Computed values

* ScHf₃S₆ in C2/m, monoclinic: r²SCAN+rVV10 total magnetic moment per atom 0.00 Bohr magnetons per atom
* Ca2CdAs2 in Cmc21, (010) surface: r²SCAN+rVV10 surface energy σ 0.96 J/m^2
* La₂Cu₃In₅ in Ibam, orthorhombic: r2SCAN crystallographic density Dx 7.63 g/cm3, E_hull (compound itself excluded from the hull) 13 meV/atom, cohesive energy 3.59 eV atom⁻¹, N(EF) 0.42 per eV per atom
* Cd₃ZnSe₄ in P4̄3m, cubic: G0W0 from r²SCAN theoretical Eg^G₀W₀ 1.89 eV
* ThSi2-type YSi2 in I41/amd: r²SCAN, harmonic lowest zone-centre optical mode frequency calculated with r2SCAN (negative if imaginary) 112 cm⁻¹, r2SCAN frequency of the highest-lying Γ phonon before the LO-TO correction 427 cm⁻¹, lowest cell-doubling phonon frequency (r2SCAN, negative if imaginary) 49 cm⁻¹, frequency of the most unstable phonon mode from r2SCAN (negative, or 0 if all modes are stable) 0 cm⁻¹, maximum phonon energy ħω_max (r²SCAN) 427 cm⁻¹, mean vibrational frequency from the r²SCAN functional 214 cm⁻¹
* YMn2O5 in Pbam: r2SCAN crystallographic density Dx 5.33 g/cm3, E_hull (compound itself excluded from the hull) -58 meV/atom, cohesive energy 5.83 eV atom⁻¹
* CaGe(BO₃)₂ in R3̄, rhombohedral: a fit to the RPA's screening (on r²SCAN's bands) inverse screening length 1.49 Å⁻¹
* BaCuScS₃ in Cmcm, orthorhombic: HSE06 total magnetic moment per atom 0.00 Bohr magnetons per atom
* 2H-GaAs: HSE06 theoretical smallest valence-to-conduction band separation at the same k-point 1.43 eV, theoretical band gap with SOC 1.30 eV; vs measured: GaAs (zincblende, F-43m): band gap 1.43 eV, band gap 1.4 eV
* ScAl3N4 in Cm, interstitial P: r²SCAN, against HSE06's band edges donor ionisation energy (EC − ED) 2.72 eV, acceptor transition level relative to the valence band maximum 2.85 eV, deepest defect level measured from the nearest band edge 2.31 eV
* Ag₄O₃(101) surface in I4₁/amd, tetragonal: r2SCAN surface energy σ 0.57 J/m^2
* Pt₈Si₂P in C2/m, monoclinic: r2SCAN theoretical E_gap 0.00 eV
* NaAu₂Zn₃ in P6/mmm, hexagonal: r2SCAN bulk modulus K 78 GPa
* CdZrTeO₆ in P312, trigonal: HSE06 theoretical E_gap 3.71 eV
* beta-LiAsSe₂: r²SCAN+rVV10 atomic volume 22.0 A^3/atom; vs measured: volume 21.74 Å³/atom (100 K, diffraction)
* Hf₈C₂O(111) surface in C2/m, monoclinic: r2SCAN surface energy σ 2.11 J/m^2
* BaSc₂Te₄ in Pnma, orthorhombic: r²SCAN+rVV10 G 27 GPa, Young's modulus (Y) 68 GPa
* FeSi-type RuSi in P213: a search for surface states (r²SCAN) (remark: may differ on a face or cut of like energy) surface band gap (semilocal DFT) 0.00 eV
* GeSiTe₃ in P3̄1m, trigonal, neutral Vac_{Te}, Te-rich conditions: r²SCAN+D4 E_f 1.40 eV
* YCuOSe in P4/nmm, tetragonal: r2SCAN (remark: no self-trapped carrier was found) self-trapped hole (STH) binding energy 0.00 eV
* Li2CaSiSe4 in I-42m: G0W0 with spin-orbit coupling theoretical E_gap 3.60 eV
* ReIr(0001) surface in P6̄m2, hexagonal: r2SCAN surface energy σ 2.98 J/m^2
* Bi₃FeO₆ in Cmc2₁, orthorhombic: HSE06 theoretical E_gap 3.07 eV
* 2H-WSe₂: r²SCAN+D4 exfoliation energy per unit area 20.7 meV/Å², single-layer E_vac − E_VBM (E_vac − EF for a metal) 5.315 eV, total magnetic moment per area of an isolated single layer 0 μB per nm², theoretical ΔE (lowest direct gap − fundamental gap, free-standing 1L) 0.00 eV, theoretical bulk-to-monolayer band-gap widening 0.52 eV
* Ba₃Au₃Zn₂ in Cmcm, orthorhombic: r2SCAN atomic volume 28.6 A^3/atom
* SrPt₄P₆ in C2/c, monoclinic: r²SCAN+rVV10 formation energy per atom -0.92 eV atom⁻¹
* A15 Nb₃Al in Pm3̄n, cubic: RPBE E_ads(H) from RPBE -0.76 eV, DFT-RPBE OH adsorption energy -1.55 eV, RPBE adsorption energy of H relative to that of OH 0.79 eV
* Pb₂₃Sn₈VTe₃₂ in Cm, monoclinic: r²SCAN+rVV10 atomic volume 33.4 A^3/atom
* Zr₆ON₅ in Cmc2₁, orthorhombic: r2SCAN total magnetic moment per atom 0.00 Bohr magnetons per atom
* Ta₅W₄(112) surface in I4/mmm, tetragonal: r2SCAN work function Φ 4.55 eV
* BaGa(BO₃)F₂ in P6₃/m, hexagonal: r2SCAN formation energy per atom -3.06 eV atom⁻¹
* Ti₆CO₂ in P3̄1m, trigonal: r2SCAN degree of elongation of the equilibrium particle shape 1.02, Wulff shape flatness 1, proportion of the equilibrium particle surface occupied by the dominant facet type 32 %, average surface energy γ_avg of the Wulff particle 2.03 J/m^2, formation energy of a 5 nm nanoparticle -1.343 eV atom⁻¹, degree of sphericity of the equilibrium crystal habit 0.96